{"compound": "rhombohedral TiWGe", "space_group": "R3m", "method": "MACE-MPA-0 (machine-learned potential)", "remark": "doubtful: it relaxed to a cell whose proportions differ from the given one's by over 8%", "formation enthalpy [eV/atom]": 0.01}
{"compound": "tetragonal Ru2Ti3", "space_group": "I4/mmm", "method": "MACE-MPA-0 (machine-learned potential)", "remark": "without LO-TO splitting", "highest phonon wavenumber at q = 0 (without LO–TO splitting) [cm-1]": 306}
{"compound": "tetragonal Zn2STe", "space_group": "P-4m2", "system": "+1.2% biaxial strain parallel to (001)", "method": "optB86b-vdW", "electron effective mass [m₀]": 0.12}
{"compound": "fluorite-type SnO2", "method": "HSE", "calculated Eg (direct) [eV]": 2.997, "lab value": "SnO2 (P42/mnm): band gap 3.5 eV (n-type electrode)"}
{"compound": "hexagonal ReB2", "space_group": "P63/mmc", "system": "-0.5% uniaxial strain along [0001]", "method": "GGA-PBE", "volume per atom [Å³ per atom]": 9.1, "lab value": "unstrained ReB2 (P63/mmc): volume 9.08 Å³/atom (diffraction)"}
{"compound": "tetragonal InScN2", "space_group": "P-4m2", "system": "constrained to the InGaN2 lattice", "method": "PW91+SOC", "directional harmonic mean hole mass ⟨1/mh*⟩⁻¹ [m₀]": 0.978}
{"compound": "rhombohedral KYO2", "space_group": "R-3m", "method": "PET-MAD-S 1.6 (machine-learned potential)", "volume per atom [Å³ per atom]": 16.1}
{"compound": "SnGe", "space_group": "F-43m", "system": "-3% biaxial strain in the (001) plane", "method": "GGA-PBEsol", "calculated energy gap [eV]": 0.00}